{"formula": "plumboselite (Pb3O5Se)", "lab value": "density = 7.98 g/cm³ (orthorhombic, single crystal, calculated from X-ray cell)", "xc": "r2SCAN+rVV10", "volumetric mass density [g/cm^3]": 8.02, "energy relative to competing phases [meV/atom]": 23, "cohesive energy (E_coh) [eV per atom]": 4.12}
{"formula": "K3BP2", "sg": "Immm", "lab value": "K3BP2 (monoclinic): density = 1.802 g/cm³ (single crystal, X-ray density)", "xc": "r2SCAN meta-GGA", "volumetric mass density [g/cm^3]": 1.78, "energy relative to competing phases [meV/atom]": 15, "cohesive energy (E_coh) [eV per atom]": 3.13}
{"formula": "Zn3AgBS5", "sg": "P1, no. 1", "xc": "r2SCANh", "calculated band-gap energy [eV]": 3.24}
{"formula": "Ni2Mn2O5(OH)3", "sg": "P1", "xc": "r2SCAN+rVV10", "magnetic moment [μB per atom]": 0.20}
{"formula": "PtUAs", "sg": "F-43m, no. 216", "xc": "r2SCAN meta-GGA", "formation enthalpy [eV per atom]": -0.87}
{"formula": "Rb3CuAu2S3", "sg": "P21/m", "xc": "r2SCAN+rVV10", "average volume per atom [Å³/atom]": 30.7}
{"formula": "Mn5V4Ta", "sg": "I4/mmm, no. 139", "xc": "r2SCAN meta-GGA", "formation enthalpy [eV per atom]": -0.15}
{"formula": "SrHfTe3", "sg": "Pnma", "xc": "r2SCAN+rVV10", "volumetric mass density [g/cm^3]": 6.81, "energy relative to competing phases [meV/atom]": 56, "cohesive energy (E_coh) [eV per atom]": 4.58, "DOS at E_F [per eV per atom]": 0.03}
{"formula": "MnLiSb", "sg": "P4/nmm, no. 129", "xc": "r2SCAN+rVV10", "calculated direct band gap [eV]": 1.37}
{"formula": "Hg4RhNi", "sg": "P4/mmm, no. 123", "xc": "r2SCAN meta-GGA", "formation enthalpy [eV per atom]": 0.01}
{"formula": "B2 TiNi", "sg": "Pm-3m", "lab value": "formation enthalpy = -68 kJ/mol (B2)", "xc": "DFT (PBE)", "formation enthalpy [eV per atom]": -0.36}
{"formula": "Ir4Rh5Li3", "sg": "Imm2, no. 44", "xc": "DFT (PBE)", "calculated band-gap energy [eV]": 0.00}
{"formula": "NbRhO4", "sg": "Imma, no. 74", "xc": "DFT (PBEsol)", "thermal pressure coefficient at room temperature (PBEsol) [MPa/K]": 1.73}
{"formula": "AuZnRbS2", "sg": "Cmme, no. 67", "xc": "r2SCAN+rVV10", "magnetic moment [μB per atom]": 0.00}
{"formula": "chalcopyrite-ordered Ga2SbAs", "xc": "r2SCAN+rVV10", "formation enthalpy [eV per atom]": -0.31}
{"formula": "AgLuCs2C6", "sg": "Imm2, no. 44", "xc": "r2SCAN meta-GGA", "volumetric mass density [g/cm^3]": 3.30, "cohesive energy (E_coh) [eV per atom]": 5.12}
{"formula": "Mo2Cs3Cl9", "sg": "R3m, no. 160", "xc": "r2SCAN+rVV10", "formation enthalpy [eV per atom]": -1.83}
{"formula": "LaZnNS", "sg": "R3m", "xc": "HSE06 hybrid DFT", "calculated band-gap energy [eV]": 3.00}
{"formula": "Sr12O26", "sg": "P-1, no. 2", "xc": "r2SCAN meta-GGA", "volumetric mass density [g/cm^3]": 4.37}
{"formula": "rubidium tellurite (Rb2TeO3)", "sg": "P-3, no. 147", "xc": "r2SCAN meta-GGA", "volumetric mass density [g/cm^3]": 4.18, "energy relative to competing phases [meV/atom]": -108, "cohesive energy (E_coh) [eV per atom]": 3.66}
{"formula": "NaSbF6", "sg": "Fm-3m", "xc": "DFT (PBE)", "calculated direct band gap [eV]": 4.93}
{"formula": "Cr2OCl2", "sg": "C2/m, no. 12", "xc": "r2SCAN+rVV10", "volumetric mass density [g/cm^3]": 3.63, "energy relative to competing phases [meV/atom]": 188, "cohesive energy (E_coh) [eV per atom]": 4.10}
{"formula": "La2MgRhO6", "sg": "P21/c", "lab value": "volume = 12.37 Å³/atom (diffraction)", "xc": "DFT (PBE)", "average volume per atom [Å³/atom]": 12.6}
{"formula": "WVCl6", "sg": "R-3, no. 148", "xc": "r2SCAN+U", "energy difference ΔE = E(AFM) − E(FM) with both states in the same structure [meV per magnetic atom]": 11.3, "change in ferromagnetic stabilization energy per 1% increase in volume [meV per magnetic atom]": -0.24, "volume expansion with ferromagnetically aligned spins relative to antiferromagnetically aligned spins [%]": -0.13, "local moment size ratio m_FM/m_AFM": 1.01}
{"formula": "Hg3Te2S", "sg": "Imm2", "xc": "HSEsol", "formation enthalpy [eV per atom]": -0.25}
{"formula": "Ca2La2GaBr5", "sg": "C2/m", "xc": "rev-vdW-DF2", "formation enthalpy [eV per atom]": -1.60}
{"formula": "MoFeI5", "sg": "C2/m, no. 12", "xc": "r2SCAN+U+rVV10", "calculated band-gap energy [eV]": 2.09}
{"formula": "Zr3Ni5Te6", "sg": "Cm, no. 8", "xc": "r2SCAN+rVV10", "formation enthalpy [eV per atom]": -0.61}
{"formula": "BaHg3Tl", "sg": "I-4m2", "xc": "r2SCAN meta-GGA", "average volume per atom [Å³/atom]": 30.0}
{"formula": "HgCuCs2Cl6", "sg": "P4_2/mnm, no. 136", "xc": "HSE06 hybrid DFT", "calculated band-gap energy [eV]": 2.33}
{"formula": "Fe11Ba5BO23", "sg": "P3, no. 143", "xc": "r2SCAN meta-GGA", "remark": "the magnetic order is undecided", "site magnetic moment (max.) [μ_B]": 3.89, "magnetization [T]": 0.10, "energetic preference for ferromagnetism over the lowest-lying alternative ordering [meV per magnetic atom]": -426}
{"formula": "ZrThCl8", "sg": "I-4, no. 82", "xc": "r2SCAN+rVV10", "formation enthalpy [eV per atom]": -2.33}